First-principles data

At the vdW-DF2 level, tetragonal BeCdHg2Te4 (space group No. 121) shows a cell volume per atom of 35.6 Å³/atom.

According to DFT (PBEsol), NiAl5 (space group P-3m1) has a cell volume per atom of 14.8 Å³/atom.

At the DFT (PBEsol) level, tetragonal Al2LaPtRh (space group No. 129) shows a cell volume per atom of 18.7 Å³/atom.

According to DFT (PBEsol), Co4PtNi4 (space group I4/mmm) has a cell volume per atom of 11.0 Å³/atom.

At the r2SCAN meta-GGA level, Ba4N2HBr (space group R-3m) shows a cell volume per atom of 26.7 Å³/atom.

At the SevenNet-l3i5 (machine-learned potential) level, Heusler Co2SnTi shows a cell volume per atom of 14.1 Å³/atom. When it is measured, the volume is 13.96 Å³/atom (diffraction).

At the PET-OMat-S (machine-learned potential) level, trigonal Mn3PtRh2 (space group No. 164) shows a cell volume per atom of 14.4 Å³/atom.

At the HSE06 hybrid DFT level, triclinic Ag2CdS2Se2Si (space group No. 1) shows a cell volume per atom of 24.1 Å³/atom.

According to r2SCAN meta-GGA, monoclinic Co6IrNb4Ru (space group No. 10) has a cell volume per atom of 13.2 Å³/atom.

According to DFT (PBEsol), rhombohedral MoPd3Se8 (space group No. 148) has a cell volume per atom of 19.1 Å³/atom.

According to PET-OMAD-S (machine-learned potential), orthorhombic In2Pd (space group No. 70) has a cell volume per atom of 20.0 Å³/atom.

At the r2SCAN meta-GGA level, tetragonal FePdPt4 (space group No. 123) (remark: doubtful) shows a cell volume per atom of 14.8 Å³/atom.